Calculated properties

r²SCAN+rVV10 gives CdNiCl$_4$ (C2/m) (+1.2% uniaxial strain along [010]) a largest on-site spin moment of 1.624 μ_B.
PBEsol predicts that YAlO3 (Cm) (remark: doubtful) has a direction-averaged hole mass m$_h$ (harmonic mean) of 2.696 mₑ.
r²SCAN+rVV10 predicts that Sc$_2$InGa$_2$N$_5$ (Immm) has a calculated band gap E$_g$ of 1.65 eV.
PBE predicts that tungsten triselenide (P4/ncc) (remark: doubtful: it includes the strain energy of another functional's geometry) has an E$_f$ of -0.07 eV/atom.
PBE predicts that SrSnTi$_2$O$_6$ (Fm$\bar{3}$m) has a compression modulus of 173 GPa.
r2SCAN predicts that Fe4Pd (R-3m) has a calculated band gap E$_g$ of 0.00 eV.
PBE gives Nb6CN2 (P-3m1) (-3% biaxial strain in the (0001) plane) (remark: doubtful: the average over energy may be far from the value at the Fermi level itself, and can even change the other way) an electronic density of states near the Fermi level (within about 0.2 eV) of 0.469 states/eV per atom.
optB88-vdW predicts that Hg$_5$Se$_4$Te (Imm2) has an E$_f$ of -0.12 eV/atom.
PBEsol gives BaPtP (P213) (+3% uniaxial strain along [111]) an electronic density of states near the Fermi level (within about 0.4 eV) of 0.409 states/eV per atom, a total energy per atom referenced to zero strain of 6.527 meV atom⁻¹ and a uniaxial stress σ (positive in tension) of 3.093 GPa.
r2SCAN gives CoNiGe$_2$ (Pmn2$_1$) a calculated band gap E$_g$ of 0.00 eV.
LDA gives 4H-stannic sulfide a mean atomic volume of 21.6 Å^3/atom.
PBE gives Os$_2$InZn$_4$Ga (R$\bar{3}$m) an electronic density of states near the Fermi level (within about 0.2 eV) of 0.522 states/eV per atom.
PET-OMat-S (machine-learned potential) predicts that TaNbC$_2$ (R$\bar{3}$m) (at 6 GPa) has a mean atomic volume of 11.1 Å^3/atom.
LDA gives Ge$_2$SSe (R$\bar{3}$m) a lowest optical phonon frequency at Γ (imaginary shown as negative) of -99.96 cm-1.
PBEsol gives Al2O2Se (I4/mmm) an E$_f$ of -1.92 eV/atom.
mBJ predicts that InAl$_3$O$_6$ (R$\bar{3}$) (R3 order with 12% unlike pairs) has an electron effective mass m* of 0.48 mₑ.
In experiments on CsBr (Pm-3m), a = 4.29 Å (CsCl type) and the density is 4.44 g/cm³ (CsCl type, 293 K). PBE predicts that CsCl-type CsBr (Pm-3m) has a lattice parameter along the a axis of 4.392 angstrom, a theoretical density of 4.170 g/cm3 and a ⟨d$_{NN}$⟩ of 3.804 angstrom.
EAM (force field) gives Fe$_2$Pt$_3$Pd$_3$ (P4mm) (+1.6% biaxial strain in the (001) plane) a mean atomic volume of 14.0 Å^3/atom.
LDA predicts that AlB3N4 (Amm2) (remark: doubtful) has a direction-averaged hole mass m$_h$ (harmonic mean) of 1.320 mₑ.
As measured, CoSi2 (Fm-3m) has a volume of 12.87 Å³/atom (diffraction). PBE predicts that CaF2-type cobalt disilicide has a mean atomic volume of 12.9 Å^3/atom.
MACE-MPA-0 (machine-learned potential) predicts that Ta$_3$CrC$_2$ (P6$_3$/mmc) has an E$_f$ of -0.35 eV/atom.
LDA gives MgCdS$_2$ (R$\bar{3}$m) (-0.75% biaxial strain in the (0001) plane) a calculated direct gap E$_g$,dir of 1.426 eV.
When unstrained Ni3Fe (Cu3Au type, Pm-3m) is measured, the saturation moment per atom is 1.2 μB (0 K, ordered state). LAK gives L12 Ni$_3$Fe (+2% biaxial strain in the (001) plane) a net magnetization of 1.39 μ_B/atom.
WC predicts that ZnPt (P2$_1$3) has an electronic density of states near the Fermi level (within about 0.2 eV) of 0.403 states/eV per atom.